Relaxed structures from a DFT study of interstitial Cu in NbO2 (I41/a)

They can include metastable forms and reference structures, such as a clean host or a free molecule. Learned potentials proposed many of the starting structures, and made any amorphous part.

A periodic cell (CuNb32O64, charge +2, net moment 1 μB), relaxed in HSE06 with forces of up to 0.11 eV/Å left:
97
Lattice="-6.8629 -6.8629 -2.9952 -6.8629 6.8629 -2.9952 0 0 -11.981" pbc="T T T"
O -12.015 0.175 -16.451
O -10.633 -1.728 -14.995
O -10.101 1.715 -14.944
O -7.056 1.715 -14.947
Nb -8.728 -1.695 -14.81
Nb -5.14 -1.607 -13.658
Nb -8.588 1.896 -13.656
Nb -5.147 5.027 -13.653
O -8.509 -3.216 -13.469
O -8.554 -0.152 -13.471
O -12 0.3 -13.499
O -5.149 3.062 -13.457
O -8.576 3.788 -13.454
O -5.13 -3.602 -13.435
O -5.142 0.356 -13.445
Nb -12.011 -1.583 -13.337
Nb -5.289 -5.164 -12.155
Nb -8.425 -1.684 -12.201
Nb -1.836 -1.706 -12.175
O -10.481 -1.74 -11.986
O -3.754 -1.706 -11.959
O -9.967 1.707 -12.012
O -3.21 1.736 -11.951
O -6.512 5.136 -11.999
O -7.172 -5.127 -11.941
O -6.487 -1.67 -11.947
O -7.214 1.717 -11.926
Nb -5.316 1.724 -11.944
Nb -11.883 1.658 -11.778
Nb -8.425 5.177 -11.811
Nb -1.647 1.586 -10.669
O -8.59 -3.055 -10.633
O -5.089 -3.807 -10.46
O -8.667 -0.36 -10.463
O -1.678 -0.311 -10.504
O -5.133 0.321 -10.482
O -5.145 3.172 -10.539
O -8.633 3.645 -10.506
Nb -5.098 -1.948 -10.359
O -11.977 0.142 -10.377
Nb -8.555 -4.988 -10.257
Nb -8.693 1.647 -10.313
Cu -6.916 -0.111 -9.5
O -3.591 -1.697 -9.062
Nb -4.895 1.804 -9.052
O -6.995 -5.135 -9.013
O -6.667 -1.961 -8.964
O -10.655 -1.843 -8.952
O -7.084 1.813 -8.984
O -3.044 1.768 -9.019
O -6.682 5.105 -8.985
Nb -8.808 -2.053 -8.924
O -10.137 1.706 -8.866
Nb -5.091 -1.622 -7.667
Nb -5.163 5.049 -7.695
O -5.147 0.345 -7.573
Nb -8.595 1.91 -7.618
O -5.091 -3.642 -7.464
O -8.572 -0.415 -7.54
O -1.727 -0.143 -7.512
O -12.034 0.308 -7.483
O -5.144 3.085 -7.493
O -8.609 3.781 -7.516
Nb -12.053 -1.586 -7.311
O -8.596 -3.189 -7.221
Nb -1.862 -1.653 -6.165
Nb -5.306 -5.154 -6.134
Nb -8.403 -1.617 -6.052
O -7.205 -5.14 -5.963
O -10.515 -1.732 -5.997
O -6.497 -1.708 -6.03
O -3.78 -1.706 -6.003
O -9.956 1.673 -6.022
O -7.238 1.658 -6.038
O -3.305 1.698 -6.04
O -6.538 5.143 -6.037
Nb -8.431 5.214 -5.856
Nb -11.881 1.717 -5.818
Nb -5.276 1.699 -5.822
Nb -1.723 1.703 -4.674
O -8.592 3.628 -4.592
O -5.144 -3.764 -4.499
O -8.569 -3.043 -4.487
O -8.59 -0.331 -4.518
O -1.712 -0.272 -4.524
O -5.187 0.177 -4.535
O -5.222 3.223 -4.531
Nb -8.584 -4.979 -4.331
Nb -5.143 -1.865 -4.319
Nb -8.577 1.666 -4.324
Nb -5.004 1.7 -3.191
O -7.02 -5.119 -3.086
O -6.668 -1.689 -3.024
O -3.62 -1.686 -3.038
O -3.121 1.718 -2.967
O -6.697 5.102 -2.931
O -1.713 -0.162 -1.519

A periodic cell (CuNb32O64, charge +1), relaxed in HSE06 with forces of up to 0.18 eV/Å left:
97
Lattice="-6.8629 -6.8629 -2.9952 -6.8629 6.8629 -2.9952 0 0 -11.981" pbc="T T T"
O -12.025 0.149 -16.524
O -7.306 -5.16 -15.054
O -10.201 1.736 -15.002
O -7.004 1.717 -14.973
Nb -8.758 4.763 -14.963
O -10.585 -1.739 -14.948
Nb -8.454 -1.688 -14.735
Cu -6.997 6.703 -14.362
Nb -8.59 1.874 -13.694
O -5.273 -3.636 -13.598
O -8.736 -3.317 -13.532
O -8.595 -0.108 -13.52
O -5.18 0.234 -13.514
O -12.09 0.295 -13.548
O -5.085 3.02 -13.468
Nb -5.54 -1.7 -13.401
Nb -4.97 4.888 -13.355
O -8.595 3.806 -13.258
Nb -8.6 -1.697 -12.239
O -3.113 1.626 -12.206
O -6.504 5.161 -12.168
O -7.285 -5.172 -12.054
Nb -5.346 -5.17 -12.135
O -3.837 -1.899 -12.018
O -10.649 -1.723 -12.001
O -9.94 1.701 -12.023
O -7.159 1.667 -11.933
O -6.566 -1.747 -11.777
Nb -5.144 1.631 -11.776
Nb -11.855 1.676 -11.793
Nb -8.421 5.167 -11.681
O -8.582 -3.076 -10.685
O -5.177 -3.813 -10.499
O -1.91 -0.379 -10.462
O -5.128 0.037 -10.532
O -11.943 0.129 -10.453
O -5.231 3.26 -10.547
O -8.609 -0.422 -10.394
Nb -8.558 1.533 -10.406
Nb -2.116 1.615 -10.44
O -8.552 3.566 -10.406
Nb -5.307 5.234 -10.404
Nb -8.553 -5.003 -10.192
Nb -5.104 -1.895 -10.224
Nb -12.01 1.64 -9.151
Nb -5.009 1.668 -9.244
Nb -8.392 5.149 -9.162
Nb -8.562 -2.036 -9.035
O -7.05 1.607 -9.021
O -6.959 -5.133 -8.946
O -6.622 -1.803 -8.859
O -3.59 -1.755 -8.889
O -10.078 1.636 -8.879
O -10.441 -1.836 -8.803
O -3.087 1.687 -8.764
O -6.474 5.149 -8.749
Nb -8.523 1.867 -7.673
O -5.159 3.042 -7.659
Nb -8.547 -4.958 -7.649
Nb -5.101 -1.545 -7.572
O -8.543 -0.325 -7.454
O -8.605 3.742 -7.516
O -5.111 -3.654 -7.401
O -1.687 -0.122 -7.387
O -12.063 0.247 -7.45
O -5.136 0.357 -7.442
O -8.518 -3.018 -7.222
Nb -5.112 4.957 -7.227
O -3.685 -1.719 -5.958
Nb -8.589 -1.423 -5.97
O -9.968 1.684 -6.005
O -7.184 1.787 -5.967
Nb -5.265 1.93 -5.986
O -6.741 5.149 -6
O -7.18 -5.204 -5.942
O -10.584 -1.695 -5.909
O -6.526 -1.666 -5.91
Nb -11.824 1.667 -5.877
O -3.28 1.86 -5.924
O -8.753 3.796 -4.739
Nb -5.037 -1.899 -4.622
O -5.119 0.332 -4.552
Nb -5.217 5.093 -4.628
Nb -8.517 -4.907 -4.534
O -5.168 -3.789 -4.497
O -8.576 -3.047 -4.482
O -8.579 -0.267 -4.465
O -1.761 -0.262 -4.515
Nb -8.606 1.886 -4.272
O -5.098 3.109 -4.249
O -6.48 -1.655 -3.163
O -3.869 -1.677 -3.09
Nb -5.068 1.539 -3.087
O -6.684 4.902 -3.068
Nb -1.826 -1.468 -3.033
O -3.06 1.682 -2.958
O -1.814 -0.44 -1.515

A periodic cell (CuNb32O64, charge -1), relaxed in HSE06 with forces of up to 0.15 eV/Å left:
97
Lattice="-6.8629 -6.8629 -2.9952 -6.8629 6.8629 -2.9952 0 0 -11.981" pbc="T T T"
O -12.027 0.181 -16.45
O -7.041 -5.142 -15.037
O -10.607 -1.679 -15.011
O -10.099 1.725 -14.95
O -7.046 1.72 -14.945
Nb -8.718 -1.694 -14.788
Nb -5.151 -1.573 -13.664
Nb -8.578 1.86 -13.644
Nb -5.139 5.005 -13.643
O -8.534 -3.229 -13.466
O -11.982 0.332 -13.507
O -5.147 0.329 -13.472
O -5.137 3.086 -13.475
O -8.576 3.764 -13.453
O -5.164 -3.605 -13.432
O -8.553 -0.17 -13.423
Nb -11.989 -1.575 -13.3
Nb -1.847 -1.739 -12.185
Nb -5.291 -5.16 -12.147
Nb -8.433 -1.71 -12.145
O -7.194 -5.134 -11.969
O -3.756 -1.745 -11.98
O -9.97 1.7 -11.991
O -3.226 1.704 -11.998
O -6.507 5.157 -11.988
O -10.468 -1.711 -11.94
O -6.506 -1.695 -11.946
O -7.207 1.703 -11.943
Nb -11.87 1.685 -11.787
Nb -5.291 1.747 -11.839
Nb -8.41 5.175 -11.823
Nb -1.699 1.574 -10.662
O -5.095 3.299 -10.594
O -5.11 -3.813 -10.476
O -8.583 -3.085 -10.511
O -1.702 -0.34 -10.515
O -5.079 0.201 -10.507
O -8.584 3.699 -10.46
O -8.645 -0.398 -10.417
O -12.019 0.155 -10.411
Nb -8.575 -5.011 -10.305
Nb -5.101 -1.925 -10.34
Nb -8.652 1.691 -10.283
Cu -6.865 -0.081 -9.536
Nb -4.964 1.791 -9.167
O -7.031 -5.157 -9.028
O -6.676 -1.947 -8.963
O -10.693 -1.769 -8.958
O -3.595 -1.744 -9.022
O -3.053 1.779 -9.009
O -6.993 1.855 -8.993
O -6.677 5.189 -9.004
O -10.187 1.731 -8.889
Nb -8.824 -1.824 -8.81
Nb -5.121 -1.592 -7.669
Nb -8.608 1.848 -7.689
Nb -5.169 5.017 -7.685
O -1.718 -0.141 -7.576
O -8.568 3.848 -7.556
O -5.136 -3.625 -7.466
O -8.538 -0.268 -7.537
O -12.05 0.315 -7.474
O -5.116 0.344 -7.527
O -5.132 3.108 -7.469
O -8.605 -3.295 -7.369
Nb -12.046 -1.572 -7.302
Nb -5.279 -5.156 -6.153
Nb -1.876 -1.643 -6.153
Nb -8.432 -1.727 -6.148
O -7.222 -5.155 -5.969
O -10.497 -1.719 -5.981
O -6.513 -1.712 -6.018
O -3.792 -1.69 -6.009
O -9.98 1.715 -6.027
O -7.204 1.713 -6.022
O -3.248 1.721 -6.015
O -6.528 5.141 -5.995
Nb -8.432 5.135 -5.857
Nb -11.874 1.722 -5.807
Nb -5.302 1.715 -5.837
Nb -1.704 1.589 -4.668
O -8.586 3.592 -4.573
O -5.179 -3.758 -4.489
O -8.59 -3.077 -4.48
O -8.589 -0.324 -4.53
O -1.722 -0.332 -4.469
O -5.164 0.181 -4.543
O -5.177 3.239 -4.524
Nb -8.573 -5.005 -4.337
Nb -5.158 -1.862 -4.331
Nb -8.578 1.577 -4.323
Nb -5.005 1.703 -3.191
O -6.685 -1.692 -3.044
O -3.635 -1.715 -3.028
O -3.113 1.693 -2.986
O -6.695 5.1 -2.935
O -1.723 -0.211 -1.529

A periodic cell (CuNb32O64, charge +2, net moment 1 μB), relaxed in HSE06 with forces of up to 0.15 eV/Å left:
97
Lattice="-6.8629 -6.8629 -2.9952 -6.8629 6.8629 -2.9952 0 0 -11.981" pbc="T T T"
O -12.112 0.101 -16.56
O -10.207 1.727 -15.077
O -7.309 -5.201 -15.038
O -7.019 1.913 -15.003
O -10.599 -1.7 -14.949
Nb -8.684 4.832 -14.918
Nb -8.576 -1.675 -14.771
Nb -8.649 1.887 -13.76
Nb -5.107 4.951 -13.682
O -5.375 -3.608 -13.563
O -8.598 -3.29 -13.518
Nb -5.557 -1.661 -13.5
O -8.609 -0.07 -13.537
O -5.318 0.363 -13.515
Nb -11.99 -1.55 -13.423
O -12.049 0.394 -13.4
O -8.583 3.814 -13.265
O -5.091 3.015 -13.247
Cu -3.555 -0.057 -12.772
Nb -5.291 -5.212 -12.25
Nb -8.422 -1.669 -12.26
O -7.285 1.736 -12.157
O -7.303 -5.176 -12.007
O -3.787 -1.882 -11.994
O -10.479 -1.644 -12.038
O -3.044 1.705 -11.972
O -6.483 5.158 -12.046
O -9.928 1.81 -11.903
O -6.49 -1.703 -11.793
Nb -5.395 1.692 -11.688
Nb -8.405 5.2 -11.724
O -5.159 -3.839 -10.673
O -8.604 -3.038 -10.684
O -1.739 -0.384 -10.514
O -11.938 0.326 -10.462
Nb -8.3 1.547 -10.495
O -8.502 -0.317 -10.439
O -5.11 0.086 -10.416
O -5.241 3.286 -10.412
O -8.474 3.638 -10.392
Nb -1.883 1.566 -10.324
Nb -8.575 -4.949 -10.209
Nb -5.093 -1.904 -10.188
Nb -5.34 1.681 -9.183
Nb -4.964 -4.882 -9.02
Nb -8.675 -2.02 -8.994
O -10.581 -1.778 -8.997
Nb -11.93 1.433 -8.978
O -3.165 1.687 -8.973
O -6.982 -4.997 -8.902
O -6.701 -1.864 -8.931
O -3.51 -1.721 -8.921
O -9.922 1.648 -8.89
O -6.639 5.213 -8.82
O -7.287 1.688 -8.747
Nb -8.571 -4.929 -7.671
Nb -5.107 -1.92 -7.658
Nb -5.057 4.964 -7.679
O -8.57 -0.345 -7.469
O -12.015 0.234 -7.495
O -5.191 0.251 -7.517
O -5.152 3.093 -7.53
O -1.674 -0.11 -7.411
Nb -8.712 1.925 -7.352
O -8.661 3.817 -7.431
O -8.536 -3.002 -7.251
O -5.072 -3.859 -7.221
Nb -1.696 -1.657 -6.148
O -10.396 -1.685 -5.972
O -6.484 -1.671 -5.978
O -3.735 -1.686 -5.953
Nb -5.216 1.441 -6.034
O -10.026 1.683 -5.981
O -7.251 1.717 -6.038
O -3.287 1.695 -5.972
O -6.502 5.19 -6.031
O -7.149 -5.163 -5.912
Nb -8.446 -1.378 -5.944
O -5.166 3.038 -4.725
O -8.681 3.883 -4.738
Nb -8.488 -4.884 -4.539
O -5.117 -3.826 -4.498
O -8.532 -3.05 -4.5
Nb -5.036 -1.935 -4.511
O -8.528 -0.202 -4.458
O -1.742 -0.219 -4.467
O -5.177 0.402 -4.513
Nb -8.618 1.94 -4.312
Nb -5.104 4.953 -4.262
O -6.565 -1.689 -3.251
O -3.92 -1.647 -3.051
Nb -1.483 -1.474 -3.055
O -6.732 4.971 -3.059
Nb -5.091 2.027 -2.982
O -3.091 1.796 -2.932
Nb -5.25 -5.215 -2.824
O -1.706 -0.361 -1.568

A periodic cell (CuNb32O64, net moment 1 μB), relaxed in HSE06 with forces of up to 0.12 eV/Å left:
97
Lattice="-6.8629 -6.8629 -2.9952 -6.8629 6.8629 -2.9952 0 0 -11.981" pbc="T T T"
O -12.023 0.18 -16.46
O -7.04 -5.127 -15.036
O -10.611 -1.684 -15.004
O -10.098 1.713 -14.948
O -7.044 1.71 -14.942
Nb -8.718 -1.698 -14.79
Nb -5.149 -1.577 -13.662
Nb -8.577 1.86 -13.649
Nb -5.141 4.997 -13.641
O -8.547 -3.233 -13.452
O -11.998 0.327 -13.502
O -5.146 0.33 -13.467
O -5.132 3.078 -13.477
O -8.572 3.76 -13.453
O -5.156 -3.609 -13.439
O -8.553 -0.175 -13.418
Nb -11.995 -1.574 -13.303
Nb -5.291 -5.162 -12.156
Nb -1.846 -1.733 -12.177
Nb -8.438 -1.712 -12.142
O -7.192 -5.134 -11.972
O -3.756 -1.745 -11.977
O -9.974 1.708 -11.993
O -3.226 1.722 -12.005
O -6.51 5.156 -11.995
O -10.475 -1.705 -11.94
O -6.505 -1.697 -11.943
O -7.204 1.717 -11.946
Nb -11.867 1.681 -11.788
Nb -5.297 1.734 -11.846
Nb -8.414 5.173 -11.822
Nb -1.695 1.576 -10.678
O -5.107 3.286 -10.591
O -5.108 -3.819 -10.479
O -8.598 -3.088 -10.507
O -1.712 -0.327 -10.494
O -5.055 0.206 -10.508
O -8.599 3.686 -10.473
O -8.636 -0.383 -10.424
O -12.019 0.16 -10.412
Nb -8.57 -5.007 -10.304
Nb -5.096 -1.939 -10.343
Nb -8.661 1.692 -10.291
Cu -6.848 -0.071 -9.593
Nb -4.946 1.8 -9.164
O -7.032 -5.143 -9.026
O -6.67 -1.921 -8.972
O -10.686 -1.763 -8.955
O -3.596 -1.751 -9.025
O -7.009 1.837 -8.985
O -3.062 1.774 -9.005
O -6.68 5.169 -8.988
O -10.179 1.727 -8.887
Nb -8.822 -1.805 -8.805
Nb -5.116 -1.583 -7.667
Nb -8.606 1.864 -7.673
Nb -5.169 5.014 -7.673
O -1.725 -0.144 -7.575
O -5.138 -3.629 -7.468
O -8.542 -0.248 -7.527
O -12.048 0.315 -7.471
O -5.134 0.347 -7.531
O -5.121 3.103 -7.467
O -8.585 3.822 -7.538
O -8.587 -3.284 -7.38
Nb -12.051 -1.573 -7.298
Nb -5.286 -5.15 -6.155
Nb -1.867 -1.651 -6.155
Nb -8.431 -1.718 -6.145
O -7.219 -5.163 -5.97
O -10.498 -1.721 -5.984
O -6.514 -1.714 -6.023
O -3.781 -1.694 -6.01
O -9.97 1.709 -6.02
O -7.208 1.709 -6.022
O -3.247 1.713 -6.022
O -6.534 5.136 -6.002
Nb -11.866 1.72 -5.811
Nb -5.304 1.714 -5.835
Nb -8.438 5.139 -5.841
Nb -1.708 1.587 -4.675
O -8.587 3.596 -4.557
O -5.173 -3.758 -4.496
O -8.589 -3.075 -4.488
O -8.587 -0.328 -4.521
O -1.717 -0.329 -4.47
O -5.165 0.181 -4.549
O -5.181 3.236 -4.525
Nb -8.574 -4.995 -4.343
Nb -5.157 -1.861 -4.33
Nb -8.575 1.576 -4.32
Nb -5.004 1.702 -3.191
O -6.685 -1.699 -3.038
O -3.633 -1.715 -3.034
O -3.109 1.694 -2.989
O -6.698 5.106 -2.924
O -1.722 -0.202 -1.521

A periodic cell (CuNb32O64, charge +3), relaxed in DD-RSH-CAM with forces of up to 0.16 eV/Å left:
97
Lattice="-6.8629 -6.8629 -2.9952 -6.8629 6.8629 -2.9952 0 0 -11.981" pbc="T T T"
O -12.096 0.146 -16.543
O -7.233 -5.182 -15.052
O -10.221 1.717 -15.032
O -7.039 1.912 -14.999
O -10.621 -1.698 -14.94
Nb -8.687 4.825 -14.914
Nb -8.599 -1.682 -14.776
Nb -8.653 1.873 -13.758
Nb -5.117 4.948 -13.67
O -5.323 -3.666 -13.533
O -8.594 -3.289 -13.515
Nb -5.604 -1.633 -13.527
O -8.615 -0.079 -13.538
O -5.346 0.317 -13.48
Nb -12.012 -1.563 -13.428
O -12.063 0.393 -13.392
O -5.104 3.009 -13.257
O -8.575 3.807 -13.274
Cu -3.532 -0.067 -12.816
Nb -8.435 -1.676 -12.261
Nb -5.299 -5.207 -12.197
O -10.498 -1.652 -12.052
O -7.301 1.727 -12.15
O -6.49 5.171 -12.052
O -7.276 -5.178 -12.023
O -3.763 -1.885 -11.968
O -2.985 1.69 -11.979
O -9.929 1.809 -11.91
O -6.494 -1.742 -11.815
Nb -5.419 1.692 -11.686
Nb -8.415 5.191 -11.72
O -8.606 -3.049 -10.681
O -5.161 -3.845 -10.638
O -1.739 -0.378 -10.513
O -8.5 -0.319 -10.451
O -11.925 0.322 -10.471
Nb -8.314 1.548 -10.493
O -5.129 0.088 -10.437
O -5.257 3.284 -10.415
O -8.478 3.637 -10.396
Nb -1.903 1.563 -10.338
Nb -8.565 -4.968 -10.21
Nb -5.097 -1.897 -10.199
Nb -5.35 1.682 -9.19
Nb -4.969 -4.917 -8.992
Nb -8.67 -2.025 -9.015
O -10.569 -1.772 -8.992
Nb -11.861 1.459 -9.004
O -3.157 1.679 -8.984
O -6.99 -4.998 -8.903
O -6.693 -1.852 -8.93
O -3.524 -1.726 -8.929
O -9.911 1.643 -8.898
O -7.303 1.692 -8.753
O -6.629 5.195 -8.796
Nb -8.568 -4.933 -7.664
Nb -5.111 -1.901 -7.653
Nb -5.043 4.964 -7.673
O -12.011 0.269 -7.489
O -5.193 0.264 -7.509
O -5.14 3.093 -7.539
O -8.568 -0.317 -7.429
O -1.669 -0.118 -7.412
O -8.648 3.807 -7.412
O -8.543 -2.992 -7.273
Nb -8.682 1.922 -7.315
O -5.076 -3.84 -7.215
Nb -1.678 -1.664 -6.141
O -10.406 -1.684 -5.954
O -6.49 -1.669 -5.958
Nb -5.188 1.462 -6.04
O -10.073 1.692 -5.999
O -7.243 1.732 -6.032
O -3.271 1.695 -5.973
O -6.469 5.193 -6.03
Nb -8.299 5.382 -6.047
O -7.147 -5.162 -5.926
O -3.73 -1.69 -5.938
Nb -8.462 -1.382 -5.941
O -5.155 3.057 -4.714
O -8.675 3.887 -4.726
Nb -8.467 -4.886 -4.583
O -5.112 -3.835 -4.505
O -8.536 -3.068 -4.502
Nb -5.04 -1.949 -4.537
O -8.544 -0.205 -4.461
O -1.736 -0.234 -4.452
O -5.182 0.441 -4.515
Nb -8.645 1.93 -4.329
Nb -5.102 4.984 -4.253
O -6.583 -1.715 -3.247
O -6.72 4.985 -3.052
O -4.008 -1.646 -3.037
Nb -5.112 2.043 -3.001
O -3.099 1.802 -2.909
Nb -5.265 -5.208 -2.841
O -1.679 -0.364 -1.58

A periodic cell (CuNb32O64, charge +2, net moment 1 μB), relaxed in DD-RSH-CAM with forces of up to 0.15 eV/Å left:
97
Lattice="-6.8629 -6.8629 -2.9952 -6.8629 6.8629 -2.9952 0 0 -11.981" pbc="T T T"
O -12.013 0.176 -16.451
O -10.627 -1.726 -14.993
O -10.093 1.712 -14.945
O -7.061 1.712 -14.947
Nb -8.724 -1.698 -14.809
Nb -5.137 -1.611 -13.655
Nb -8.589 1.889 -13.656
Nb -5.148 5.029 -13.651
O -8.515 -3.212 -13.458
O -8.555 -0.16 -13.465
O -12.001 0.295 -13.491
O -5.15 3.062 -13.452
O -8.574 3.782 -13.462
O -5.129 -3.607 -13.434
O -5.143 0.352 -13.443
Nb -12.011 -1.584 -13.338
Nb -5.286 -5.167 -12.154
Nb -8.429 -1.681 -12.194
Nb -1.833 -1.701 -12.171
O -10.489 -1.744 -11.984
O -3.75 -1.701 -11.964
O -9.972 1.713 -12.011
O -3.198 1.74 -11.958
O -6.517 5.136 -11.996
O -7.164 -5.126 -11.941
O -6.491 -1.668 -11.945
O -7.204 1.716 -11.933
Nb -5.318 1.722 -11.946
Nb -11.887 1.663 -11.773
Nb -8.429 5.178 -11.818
Nb -1.653 1.592 -10.669
O -8.585 -3.054 -10.628
O -5.145 3.16 -10.556
O -5.085 -3.803 -10.467
O -8.665 -0.348 -10.468
O -1.681 -0.301 -10.496
O -5.136 0.349 -10.492
O -8.632 3.646 -10.517
Nb -5.093 -1.956 -10.365
O -11.981 0.143 -10.376
Nb -8.556 -4.995 -10.256
Nb -8.699 1.651 -10.318
Cu -6.91 -0.092 -9.485
O -3.598 -1.702 -9.067
O -6.995 -5.131 -9.017
O -6.651 -1.955 -8.973
O -10.643 -1.843 -8.954
O -7.106 1.829 -8.981
Nb -4.891 1.814 -9.045
O -3.052 1.77 -9.01
O -6.679 5.1 -8.984
Nb -8.805 -2.06 -8.924
O -10.132 1.707 -8.852
Nb -5.091 -1.629 -7.666
Nb -5.164 5.05 -7.695
O -5.166 0.332 -7.582
Nb -8.598 1.924 -7.613
O -5.099 -3.644 -7.454
O -8.562 -0.439 -7.536
O -1.723 -0.15 -7.514
O -12.034 0.299 -7.479
O -5.15 3.091 -7.482
O -8.614 3.784 -7.514
Nb -12.05 -1.592 -7.312
O -8.594 -3.179 -7.229
Nb -1.86 -1.655 -6.17
Nb -5.298 -5.161 -6.133
O -7.196 -5.142 -5.969
O -10.522 -1.737 -5.995
O -6.506 -1.712 -6.021
O -3.775 -1.709 -6.007
Nb -8.4 -1.619 -6.044
O -9.957 1.675 -6.016
O -7.238 1.661 -6.041
O -3.305 1.694 -6.045
O -6.545 5.144 -6.035
Nb -8.434 5.212 -5.852
Nb -11.881 1.713 -5.821
Nb -5.272 1.697 -5.825
Nb -1.722 1.7 -4.68
O -8.591 3.633 -4.585
O -5.144 -3.761 -4.496
O -8.567 -3.047 -4.488
O -8.588 -0.332 -4.519
O -1.71 -0.272 -4.532
O -5.19 0.183 -4.536
O -5.222 3.214 -4.536
Nb -8.578 -4.983 -4.337
Nb -5.142 -1.861 -4.322
Nb -8.577 1.664 -4.328
Nb -5.005 1.7 -3.186
O -7.024 -5.119 -3.086
O -6.662 -1.693 -3.025
O -3.626 -1.685 -3.04
O -3.125 1.718 -2.973
O -6.693 5.107 -2.926
O -1.712 -0.163 -1.521

A periodic cell (CuNb32O64, charge +1), relaxed in DD-RSH-CAM with forces of up to 0.19 eV/Å left:
97
Lattice="-6.8629 -6.8629 -2.9952 -6.8629 6.8629 -2.9952 0 0 -11.981" pbc="T T T"
O -12.025 0.162 -16.525
O -7.328 -5.145 -15.062
O -10.193 1.734 -15.004
O -7.005 1.718 -14.962
Nb -8.752 4.752 -14.967
O -10.583 -1.738 -14.947
Nb -8.456 -1.692 -14.733
Cu -6.992 6.717 -14.384
Nb -8.594 1.864 -13.692
O -5.265 -3.639 -13.596
O -8.735 -3.313 -13.525
O -8.587 -0.117 -13.518
O -5.18 0.233 -13.518
O -12.088 0.294 -13.549
O -5.088 3.031 -13.465
Nb -5.521 -1.701 -13.398
O -8.6 3.801 -13.265
Nb -4.977 4.896 -13.346
Nb -8.603 -1.7 -12.235
O -3.108 1.632 -12.197
O -6.515 5.166 -12.166
O -7.276 -5.174 -12.061
Nb -5.342 -5.169 -12.127
O -3.83 -1.898 -12.016
O -10.65 -1.72 -12.003
O -9.945 1.695 -12.019
O -7.161 1.666 -11.923
O -6.557 -1.744 -11.788
Nb -5.147 1.635 -11.772
Nb -11.862 1.68 -11.788
Nb -8.434 5.167 -11.69
O -8.577 -3.074 -10.675
O -5.173 -3.81 -10.495
O -1.906 -0.371 -10.457
O -5.128 0.044 -10.531
O -11.953 0.133 -10.453
O -5.227 3.261 -10.546
O -8.608 -0.416 -10.389
Nb -8.56 1.536 -10.412
Nb -2.115 1.615 -10.441
O -8.555 3.572 -10.409
Nb -5.291 5.235 -10.412
Nb -8.553 -5.01 -10.191
Nb -5.107 -1.889 -10.229
Nb -5.014 1.671 -9.245
Nb -8.398 5.146 -9.164
Nb -12.005 1.641 -9.148
Nb -8.565 -2.025 -9.036
O -7.057 1.612 -9.025
O -6.964 -5.128 -8.95
O -6.621 -1.806 -8.862
O -3.6 -1.753 -8.892
O -10.077 1.636 -8.874
O -10.447 -1.843 -8.812
O -3.085 1.688 -8.77
O -6.478 5.143 -8.765
Nb -8.522 1.865 -7.672
O -5.157 3.041 -7.653
Nb -8.549 -4.96 -7.648
Nb -5.107 -1.549 -7.572
O -8.602 3.733 -7.524
O -5.113 -3.658 -7.395
O -8.546 -0.331 -7.445
O -1.684 -0.129 -7.388
O -12.065 0.246 -7.441
O -5.137 0.352 -7.444
O -8.523 -3.016 -7.234
Nb -5.118 4.963 -7.232
O -3.697 -1.72 -5.953
Nb -8.594 -1.43 -5.969
O -9.963 1.685 -5.999
O -7.176 1.787 -5.974
Nb -5.262 1.922 -5.987
O -6.738 5.142 -6.003
O -7.181 -5.193 -5.938
O -10.584 -1.696 -5.9
O -6.525 -1.667 -5.905
Nb -11.807 1.671 -5.874
O -3.275 1.856 -5.929
O -8.746 3.787 -4.729
Nb -5.041 -1.903 -4.617
Nb -5.218 5.093 -4.631
Nb -8.519 -4.893 -4.539
O -5.163 -3.788 -4.494
O -8.578 -3.042 -4.485
O -8.574 -0.272 -4.47
O -1.756 -0.27 -4.508
O -5.121 0.343 -4.539
Nb -8.6 1.877 -4.267
O -5.103 3.102 -4.259
O -6.476 -1.665 -3.149
O -3.861 -1.682 -3.103
Nb -5.071 1.546 -3.08
O -6.693 4.9 -3.079
Nb -1.82 -1.478 -3.035
O -3.065 1.686 -2.956
O -1.812 -0.461 -1.524
